Calculated properties

Formula	Space group	Case	Method	Remark	Result	observed
Ag3Cu2F7	I4/mmm	at 16 GPa	CHGNet 0.3.0 (machine-learned potential)	-	average volume per atom 11.7 Å³/atom	-
Ba3Sr3Zn2CdIn3	Imm2	-	PET-OMAD-S (machine-learned potential)	without LO-TO splitting	top zone-centre optical mode 109 cm^-1	-
LiLaTe2	R-3m	-	r2SCAN	-	m_h* (harmonic average over directions) 0.694 mₑ; Voigt–Reuss–Hill shear modulus 16.00 GPa; VRH Young's modulus 41.01 GPa; elastic stiffness c11 60.92 GPa; elastic stiffness c12 21.20 GPa	-
disodium oxide (Na2O)	P63/mmc	-	MACE-MPA-0 (machine-learned potential)	doubtful: it relaxed to a cell whose proportions differ from the given one's by over 8%	E_form -1.18 eV/atom	Na2O (anti-fluorite, Fm-3m): formation enthalpy -99.4 kcal/mol (298 K)
Mn3IrN	Pm-3m	-	r2SCAN	not the ground state; doubtful	density of states N(E) averaged over approximately E_F ± 0.2 eV 1.266 states/eV per atom	-
MgSn5O6	P4mm	-1% biaxial strain in the (001) plane	r2SCAN+D3(BJ)	-	electron band mass 0.37 mₑ	-
magnesium gallate (MgGa2O4)	Cmce	-	r2SCAN	-	E_form -2.33 eV/atom	-
Ag2Li2TiS4	I-42m	-1% uniaxial strain along [001]	r2SCAN	-	median optical transition energy 4.556 eV; energy difference ΔE with respect to the unstrained lattice 0.200 meV atom⁻¹; σ (uniaxial, tension positive) -0.286 GPa	-
Mn2CoIn	F-43m	+2.4% biaxial strain in the (001) plane	PBEsol	doubtful	net magnetic moment μ 0.44 Bohr magnetons per atom	unstrained Mn2CoIn (F-43m): saturation moment per atom 0.475 μB (polycrystal, 5 K, SQUID)
beta-beryllia	-	-	DD-RSH-CAM	-	onset energy of strong light absorption (abs. coeff. 10/μm) 11.87 eV; reflectance (589 nm) 4.864 %; refractive index at 589 nm 1.566; optical constant k at λ = 589 nm 0.000; refractive index at 193 nm 1.626; optical constant k at λ = 193 nm 0.000	BeO (bromellite (wurtzite type), P63mc): refractive index 1.719 (at 589 nm)
silver aluminium selenide (AgAlSe2)	P-4m2	-1.5% biaxial strain in the (001) plane	PBEsol	-	theoretical smallest valence-to-conduction band gap at the same k-point 0.710 eV	unstrained AgAlSe2 (chalcopyrite, I-42d): band gap 2.55 eV
CsYO2	P63/mmc	at 10 GPa	PET-MAD-S 1.6 (machine-learned potential)	-	elastic stiffness c44 35.01 GPa; Poisson's ratio ν_H in the Hill approximation 0.305; polycrystalline longitudinal sound velocity 5.579 km s⁻¹; transverse elastic wave velocity in the polycrystal 2.957 km s⁻¹; Debye temperature from elastic constants 384.7 K	-